Q: What does vdW-DF-cx give for YScB4 (Immm) (remark: doubtful: it includes the strain energy of another functional's geometry)?
A: The E$_{form}$ is -0.75 eV atom⁻¹.

Task: estimate the PBEsol result for trigonal Lu$_{3}$SeS$_{2}$ (P$\bar{3}$m1, trigonal).
Answer: E$_{form}$ -1.85 eV atom⁻¹

Q: What does optB88-vdW give for monoclinic Sr$_{2}$CaIn$_{2}$As$_{4}$ (C2/m, monoclinic) (remark: doubtful: it includes the strain energy of another functional's geometry)?
A: The E$_{form}$ is -0.85 eV atom⁻¹.

Task: estimate the r²SCAN+SOC result for orthorhombic W$_{3}$Zn$_{2}$CdGe$_{6}$ (Fmmm, orthorhombic) (remark: doubtful: it includes the strain energy of another functional's geometry).
Answer: E$_{form}$ 0.55 eV atom⁻¹

Q: What does HSE06 give for monoclinic In$_{2}$PSb (Cm, monoclinic)?
A: The E$_{form}$ is -0.25 eV atom⁻¹.

Q: What does LDA+SOC give for cubic Cu$_{3}$SbS$_{4}$ (P$\bar{4}$3m, cubic) (remark: doubtful: it includes the strain energy of another functional's geometry)?
A: The E$_{form}$ is -0.32 eV atom⁻¹.
In the lab, Cu3SbS4 (I-42m) shows a formation enthalpy of -248 kJ/mol (powder, 298 K, EMF).

Q: What does PBEsol give for hexagonal Ba$_{2}$Zn$_{2}$SiPb (P$\bar{6}$m2, hexagonal)?
A: The E$_{form}$ is -0.37 eV atom⁻¹.

Q: What does r2SCAN give for tetragonal LaY$_{3}$O (P4/mmm, tetragonal)?
A: The E$_{form}$ is -1.21 eV atom⁻¹.

Task: estimate the r2SCAN result for hexagonal CrGa$_{2}$ (P6/mmm, hexagonal).
Answer: E$_{form}$ 0.08 eV atom⁻¹

Task: estimate the optB86b-vdW result for tetragonal CdTaN$_{2}$ (I4$_{1}$/amd, tetragonal).
Answer: E$_{form}$ -0.24 eV atom⁻¹

Q: What does HSE06 give for orthorhombic KInS (Cmcm, orthorhombic)?
A: The E$_{form}$ is -0.86 eV atom⁻¹.

Q: What does r²SCAN+D3(BJ)-ATM+SOC give for trigonal Ce$_{2}$N$_{2}$Te (P$\bar{3}$m1, trigonal) (remark: doubtful: it includes the strain energy of another functional's geometry)?
A: The E$_{form}$ is -1.74 eV atom⁻¹.

Task: estimate the PBEsol result for rhombohedral LaOsH$_{6}$ (R$\bar{3}$m, rhombohedral).
Answer: E$_{form}$ -0.27 eV atom⁻¹

Q: What does PET-MAD-S 1.6 (machine-learned potential) give for tetragonal GaAl$_{4}$P$_{5}$ (I$\bar{4}$, tetragonal)?
A: The E$_{form}$ is -0.69 eV atom⁻¹.

Task: estimate the PET-OMat-S (machine-learned potential) result for tetragonal Ca$_{4}$AuZn (P4/mmm, tetragonal).
Answer: E$_{form}$ -0.38 eV atom⁻¹

Task: estimate the MACE-MPA-0 (machine-learned potential) result for Ba2Pd3Ga (Pmm2).
Answer: E$_{form}$ -0.58 eV atom⁻¹

Task: estimate the optB88-vdW result for hexagonal LaSi$_{2}$ (P6$_{3}$mc, hexagonal).
Answer: E$_{form}$ -0.46 eV atom⁻¹
When LaSi2 (I41/amd) is measured, the formation enthalpy is -183 kJ/mol (298 K).

Q: What does HSE06 give for CdPbGeO4 (Pmc21)?
A: The E$_{form}$ is -0.85 eV atom⁻¹.

Task: estimate the r2SCAN result for hexagonal Co$_{5}$In (P$\bar{6}$2m, hexagonal).
Answer: E$_{form}$ 0.16 eV atom⁻¹

Task: estimate the PBEsol result for monoclinic Pb$_{4}$STe$_{3}$ (C2/m, monoclinic).
Answer: E$_{form}$ -0.40 eV atom⁻¹

Task: estimate the PBEsol result for cubic Ti$_{6}$PtAg (Pm$\bar{3}$, cubic).
Answer: E$_{form}$ -0.35 eV atom⁻¹

Q: What does SCAN+rVV10 give for tetragonal IrRh$_{3}$ (P4/mmm, tetragonal) (remark: doubtful: it includes the strain energy of another functional's geometry)?
A: The E$_{form}$ is -0.01 eV atom⁻¹.

Task: estimate the N12 result for hexagonal Ta$_{2}$AlB (P6$_{3}$/mmc, hexagonal).
Answer: E$_{form}$ -0.57 eV atom⁻¹

Task: estimate the LDA result for hexagonal InN (P$\bar{6}$m2, hexagonal).
Answer: E$_{form}$ 0.40 eV atom⁻¹
Experimentally, InN (P63mc) has a formation enthalpy of -17 kJ/mol (298 K, Barin thermochemical tables).

Task: estimate the BLYP result for tetragonal MgLa$_{2}$InN (P4/mmm, tetragonal) (remark: doubtful: it includes the strain energy of another functional's geometry).
Answer: E$_{form}$ -0.81 eV atom⁻¹

Q: What does LDA give for tetragonal Al$_{2}$AsBi (I$\bar{4}$2d, tetragonal)?
A: The E$_{form}$ is -0.22 eV atom⁻¹.

Task: estimate the r2SCAN result for orthorhombic Zr$_{2}$Co$_{2}$Au (Immm, orthorhombic).
Answer: E$_{form}$ -0.34 eV atom⁻¹

Q: What does PET-OMat-S (machine-learned potential) give for orthorhombic Y$_{2}$RuNiZn (Imm2, orthorhombic)?
A: The E$_{form}$ is -0.43 eV atom⁻¹.

Task: estimate the PET-OMat-S (machine-learned potential) result for tetragonal Nb$_{3}$TiRh$_{2}$ (P4mm, tetragonal).
Answer: E$_{form}$ -0.31 eV atom⁻¹

Q: What does RPA@r²SCAN give for trigonal In$_{3}$As$_{2}$S (P$\bar{3}$m1, trigonal) (remark: doubtful: it includes the strain energy of another functional's geometry)?
A: The E$_{form}$ is -0.31 eV atom⁻¹.

Task: estimate the PBEsol result for tetragonal Nb$_{4}$Co$_{4}$Ga$_{2}$BiSb (I$\bar{4}$, tetragonal).
Answer: E$_{form}$ -0.33 eV atom⁻¹

Q: What does TM give for tetragonal TiRh$_{3}$In$_{2}$ (P4/mmm, tetragonal) (remark: doubtful: it includes the strain energy of another functional's geometry)?
A: The E$_{form}$ is -0.64 eV atom⁻¹.